Relaxed structures from a DFT study of Er on Pb's site in Pb2ZrTiO6 (R3m)

They can include metastable forms and reference structures, such as a clean host or a free molecule. Learned potentials proposed many of the starting structures, and made any amorphous part.

A periodic cell (ErO36Pb11Ti6Zr6, charge +1), relaxed in HSE06 with forces of up to 0.11 eV/Å left:
60
Lattice="5.7339 -6.621 -4.7477 -2.867 8.2762 -4.7477 5.7339 6.621 4.7477" pbc="T T T"
O 4.183 2.468 -7.641
Pb 2.88 4.917 -7.131
Ti 2.861 1.651 -6.243
O 1.454 5.853 -5.353
O 5.689 -1.675 -5.305
O 4.252 0.871 -5.287
O 2.816 3.318 -5.346
O 4.352 5.726 -5.264
O 7.186 5.807 -5.345
Pb 2.93 -1.555 -4.765
Pb 5.637 3.283 -4.765
Pb 2.912 8.254 -4.728
Zr 5.833 -0.045 -3.887
Zr 2.829 4.947 -3.85
Zr 8.528 4.969 -3.853
O 4.132 -0.624 -2.898
O 5.571 1.69 -2.858
O 6.959 4.076 -2.907
O 1.215 4.181 -2.914
O 8.593 6.715 -2.867
O 1.522 9.027 -2.872
O 4.258 9.046 -2.878
O 7.2 9.03 -2.876
O 7.23 -0.931 -2.81
O 4.138 3.804 -2.847
O 2.886 6.688 -2.848
Pb 8.789 1.701 -2.427
Pb -0.014 6.564 -2.427
Pb 5.699 6.843 -2.45
Er 3.321 1.52 -2.322
Ti 2.846 -1.657 -1.485
Ti 8.58 -1.634 -1.468
Ti 0.104 3.274 -1.516
Ti 5.799 3.336 -1.478
Ti 2.842 8.3 -1.478
O 1.563 2.483 -0.726
O 2.909 0.051 -0.618
O 4.346 2.392 -0.57
O 10.114 2.418 -0.574
O 7.187 2.511 -0.587
O 5.638 4.929 -0.557
O 7.168 7.444 -0.568
O 4.293 7.496 -0.57
O 2.855 9.946 -0.59
O 8.608 -0.025 -0.541
O 1.425 7.472 -0.548
O 4.329 12.441 -0.546
Pb 11.434 0.002 -0.021
Pb 2.986 4.927 -0.02
Pb 5.64 9.962 -0.026
Zr 2.878 1.631 0.887
Zr 8.61 1.721 0.867
Zr 5.764 6.637 0.875
O 2.928 3.398 1.844
O 5.697 8.402 1.842
O 8.687 3.481 1.85
O 4.221 5.774 1.878
O 7.269 5.824 1.888
O 4.271 10.667 1.876
Pb 5.639 3.35 2.334

A periodic cell (ErO36Pb11Ti6Zr6, net moment 1 μB), relaxed in HSE06 with forces of up to 0.11 eV/Å left:
60
Lattice="5.7339 -6.621 -4.7477 -2.867 8.2762 -4.7477 5.7339 6.621 4.7477" pbc="T T T"
O 4.148 2.49 -7.613
Ti 2.864 1.662 -6.225
O 2.756 3.352 -5.367
O 1.468 5.839 -5.378
O 5.593 -1.564 -5.292
O 4.349 5.712 -5.3
O 7.187 5.787 -5.342
O 4.127 0.937 -5.131
Pb 3.115 -1.545 -4.803
Pb 5.653 3.249 -4.74
Pb 2.851 8.273 -4.738
Zr 5.891 -0.045 -3.878
Zr 2.862 4.947 -3.879
Zr 8.519 4.989 -3.852
O 1.202 4.289 -2.959
O 4.228 -0.683 -2.865
O 4.129 3.802 -2.856
O 6.961 4.08 -2.894
O 2.791 6.707 -2.866
O 4.26 9.006 -2.857
O 7.153 9.017 -2.891
O 1.558 9.13 -2.874
O 7.273 -0.948 -2.813
O 1.658 -0.57 -2.799
O 5.587 1.696 -2.842
O 8.56 6.724 -2.836
Pb 8.89 1.72 -2.468
Pb 0.099 6.436 -2.479
Pb 5.726 6.928 -2.487
Pb 5.711 -3.328 -2.39
Er 3.312 1.416 -2.344
Ti 0.12 3.249 -1.553
Ti 2.833 -1.679 -1.473
Ti 8.582 -1.617 -1.476
Ti 5.794 3.306 -1.474
Ti 2.854 8.286 -1.479
O 1.629 2.373 -0.785
O 3.034 0.007 -0.553
O 4.35 2.383 -0.579
O 7.136 2.479 -0.555
O 4.246 7.449 -0.575
O 1.396 7.514 -0.561
O 7.092 7.484 -0.604
O 2.861 9.942 -0.568
O 8.617 -0.072 -0.506
O 10.014 2.397 -0.529
O 5.61 4.895 -0.504
O 4.359 12.462 -0.496
Pb 3.089 4.902 -0.051
Pb 11.362 0.032 -0.014
Pb 5.646 9.96 -0.035
Zr 2.822 1.609 0.855
Zr 8.576 1.762 0.852
Zr 5.821 6.605 0.867
O 2.994 3.385 1.814
O 5.593 8.379 1.78
O 8.64 3.51 1.863
O 4.249 5.77 1.88
O 4.245 10.679 1.893
Pb 5.499 3.209 2.296

A periodic cell (ErO36Pb11Ti6Zr6, charge +1), relaxed in r2SCAN with forces of up to 0.14 eV/Å left:
60
Lattice="5.7339 -6.621 -4.7477 -2.867 8.2762 -4.7477 5.7339 6.621 4.7477" pbc="T T T"
O 4.144 2.527 -7.627
Ti 2.86 1.649 -6.255
O 5.611 -1.681 -5.274
O 4.304 0.919 -5.293
O 2.738 3.312 -5.317
O 1.504 5.93 -5.348
O 7.225 5.862 -5.33
O 4.39 5.659 -5.241
Pb 2.924 -1.556 -4.812
Pb 5.652 3.285 -4.816
Zr 5.795 -0.028 -3.891
Zr 2.835 4.956 -3.862
Zr 8.56 4.955 -3.866
O 3.057 -3.148 -2.891
O 4.036 -0.527 -2.899
O 0.171 1.773 -2.897
O 6.926 4.133 -2.906
O 1.175 4.288 -2.896
O 8.678 6.699 -2.853
O 1.474 8.959 -2.858
O 7.17 8.953 -2.856
O 4.218 9.119 -2.858
O 7.15 -0.971 -2.768
O 5.587 1.712 -2.838
O 4.079 3.762 -2.805
O 2.972 6.695 -2.83
Pb 8.752 1.679 -2.451
Pb -0.004 6.605 -2.465
Pb 5.709 6.794 -2.477
Pb 5.742 -3.348 -2.42
Er 3.297 1.58 -2.312
Ti 2.848 -1.642 -1.507
Ti 8.582 -1.639 -1.484
Ti 0.101 3.282 -1.528
Ti 5.788 3.328 -1.504
Ti 2.857 8.3 -1.497
O 1.631 2.565 -0.715
O 2.808 0.083 -0.639
O 4.371 2.324 -0.558
O 10.156 2.336 -0.576
O 7.218 2.553 -0.582
O 5.554 4.933 -0.555
O 7.219 7.347 -0.55
O 2.793 9.951 -0.581
O 8.536 -0.024 -0.512
O 1.462 7.418 -0.519
O 4.337 7.547 -0.545
O 4.376 12.37 -0.515
Pb 2.96 4.958 -0.066
Pb 5.688 9.942 -0.058
Pb 5.79 -0.008 -0.024
Zr 2.87 1.645 0.89
Zr 8.621 1.704 0.866
Zr 5.767 6.631 0.873
O 2.982 3.422 1.856
O 7.163 5.633 1.907
O 4.159 5.868 1.897
O 4.246 10.558 1.9
Pb 5.68 3.365 2.303
Pb 5.709 6.607 4.679

A periodic cell (ErO36Pb11Ti6Zr6, charge +1), relaxed in DD-RSH-CAM:
60
Lattice="5.7339 -6.621 -4.7477 -2.867 8.2762 -4.7477 5.7339 6.621 4.7477" pbc="T T T"
O 4.183 2.459 -7.645
Pb 2.87 4.917 -7.106
Ti 2.859 1.652 -6.248
O 2.823 3.311 -5.351
O 1.438 5.84 -5.357
O 5.708 -1.672 -5.32
O 4.245 0.868 -5.303
O 4.341 5.74 -5.285
O 7.175 5.802 -5.349
Pb 2.929 -1.553 -4.74
Pb 5.637 3.285 -4.744
Pb 2.91 8.255 -4.705
Pb 8.561 8.276 -4.745
Zr 5.843 -0.044 -3.884
Zr 2.826 4.951 -3.85
Zr 8.524 4.97 -3.849
O 4.142 -0.63 -2.906
O 5.571 1.694 -2.868
O 4.152 3.819 -2.866
O 6.966 4.068 -2.9
O 1.228 4.161 -2.912
O 2.874 6.689 -2.857
O 8.577 6.719 -2.873
O 1.526 9.029 -2.875
O 4.255 9.039 -2.883
O 7.201 9.031 -2.882
O 7.246 -0.926 -2.825
Pb 8.787 1.704 -2.401
Pb -0.01 6.568 -2.405
Pb 5.7 6.838 -2.419
Er 3.322 1.527 -2.329
Ti 2.843 -1.652 -1.485
Ti 8.58 -1.633 -1.472
Ti 0.106 3.272 -1.512
Ti 5.804 3.338 -1.47
Ti 2.839 8.299 -1.48
O 1.555 2.481 -0.722
O 2.914 0.044 -0.625
O 8.614 -0.025 -0.556
O 4.351 2.403 -0.578
O 10.111 2.427 -0.585
O 7.192 2.512 -0.591
O 5.655 4.93 -0.563
O 7.167 7.45 -0.572
O 1.421 7.471 -0.559
O 4.289 7.495 -0.579
O 2.85 9.942 -0.598
O 4.319 12.449 -0.567
Pb 2.991 4.915 0.007
Pb 5.631 9.965 -0.003
Zr 2.875 1.625 0.89
Zr 8.606 1.72 0.877
Zr 5.763 6.64 0.881
O 2.926 3.393 1.841
O 8.678 3.483 1.847
O 5.693 8.402 1.842
O 4.231 5.761 1.871
O 7.276 5.825 1.875
O 4.278 10.678 1.859
Pb 5.641 3.348 2.357

A periodic cell (ErO36Pb11Ti6Zr6, net moment 1 μB), relaxed in DD-RSH-CAM with forces of up to 0.13 eV/Å left:
60
Lattice="5.7339 -6.621 -4.7477 -2.867 8.2762 -4.7477 5.7339 6.621 4.7477" pbc="T T T"
O 4.139 2.482 -7.622
Pb 2.847 4.942 -7.112
Ti 2.863 1.664 -6.23
O 2.773 3.348 -5.365
O 1.462 5.831 -5.388
O 5.608 -1.553 -5.295
O 4.344 5.723 -5.313
O 7.181 5.78 -5.347
O 4.123 0.933 -5.153
Pb 3.12 -1.54 -4.778
Pb 5.652 3.252 -4.717
Pb 2.843 8.276 -4.718
Zr 5.901 -0.041 -3.874
Zr 2.865 4.948 -3.882
Zr 8.508 4.994 -3.852
O 1.211 4.282 -2.97
O 4.235 -0.68 -2.876
O 5.581 1.706 -2.856
O 4.14 3.816 -2.868
O 6.965 4.075 -2.89
O 2.787 6.708 -2.876
O 4.249 9.009 -2.864
O 7.148 9.021 -2.895
O 1.559 9.125 -2.875
O 7.282 -0.952 -2.815
O 1.666 -0.569 -2.813
O 8.539 6.728 -2.843
Pb 8.901 1.717 -2.45
Pb 0.108 6.425 -2.456
Pb 5.719 6.945 -2.46
Pb 2.625 11.484 -2.427
Er 3.306 1.419 -2.334
Ti 0.124 3.243 -1.55
Ti 2.834 -1.683 -1.475
Ti 8.58 -1.618 -1.476
Ti 5.796 3.312 -1.467
Ti 2.849 8.285 -1.482
O 1.63 2.363 -0.782
O 3.034 -0.001 -0.559
O 4.356 2.388 -0.585
O 7.135 2.489 -0.557
O 1.406 7.505 -0.562
O 4.244 7.457 -0.588
O 7.094 7.492 -0.606
O 2.845 9.938 -0.574
O 8.623 -0.07 -0.52
O 10.002 2.396 -0.533
O 5.611 4.896 -0.509
O 4.356 12.458 -0.515
Pb 11.351 0.026 0.016
Pb 3.105 4.892 -0.025
Pb 5.631 9.969 -0.021
Zr 2.823 1.6 0.854
Zr 8.566 1.768 0.854
Zr 5.825 6.6 0.863
O 3.002 3.379 1.813
O 5.594 8.371 1.773
O 8.641 3.518 1.858
O 4.251 5.762 1.872
O 4.249 10.685 1.874

A periodic cell (ErO36Pb11Ti6Zr6, charge +1), relaxed in r2SCAN with forces of up to 0.11 eV/Å left:
60
Lattice="5.7339 -6.621 -4.7477 -2.867 8.2762 -4.7477 5.7339 6.621 4.7477" pbc="T T T"
O 4.176 2.476 -7.625
Ti 2.856 1.653 -6.258
O 5.666 -1.671 -5.288
O 4.264 0.873 -5.276
O 2.809 3.328 -5.337
O 7.202 5.813 -5.339
O 1.475 5.865 -5.345
O 4.365 5.709 -5.243
Pb 2.935 -1.551 -4.803
Pb 5.641 3.282 -4.807
Zr 5.826 -0.04 -3.891
Zr 2.834 4.945 -3.854
Zr 8.539 4.967 -3.861
O 4.114 -0.608 -2.886
O 6.947 4.083 -2.908
O 1.194 4.212 -2.907
O 8.605 6.716 -2.851
O 1.523 9.027 -2.861
O 4.254 9.045 -2.861
O 7.198 9.021 -2.859
O 7.216 -0.937 -2.788
O 5.569 1.697 -2.837
O 4.13 3.793 -2.819
O 2.901 6.692 -2.835
Pb 8.778 1.696 -2.453
Pb -0.015 6.563 -2.461
Pb 5.699 6.83 -2.474
Pb 5.737 -3.351 -2.41
Er 3.336 1.516 -2.308
Ti 2.851 -1.654 -1.501
Ti 8.584 -1.638 -1.485
Ti 0.094 3.275 -1.528
Ti 5.793 3.329 -1.494
Ti 2.848 8.296 -1.495
O 1.585 2.486 -0.729
O 2.907 0.06 -0.612
O 4.355 2.375 -0.553
O 10.122 2.398 -0.557
O 7.197 2.507 -0.581
O 7.169 7.431 -0.555
O 4.3 7.494 -0.556
O 2.864 9.957 -0.582
O 8.604 -0.02 -0.524
O 5.612 4.935 -0.547
O 1.426 7.468 -0.534
O 4.336 12.433 -0.523
Pb 2.994 4.937 -0.062
Pb 5.636 9.96 -0.061
Pb 5.783 -0.025 -0.023
Zr 2.873 1.633 0.882
Zr 8.61 1.717 0.859
Zr 5.759 6.634 0.871
O 5.693 8.409 1.849
O 2.94 3.406 1.855
O 8.703 3.487 1.859
O 4.207 5.787 1.895
O 7.252 5.801 1.91
O 4.263 10.656 1.909
Pb 5.646 3.345 2.308
Pb 5.692 6.615 4.687
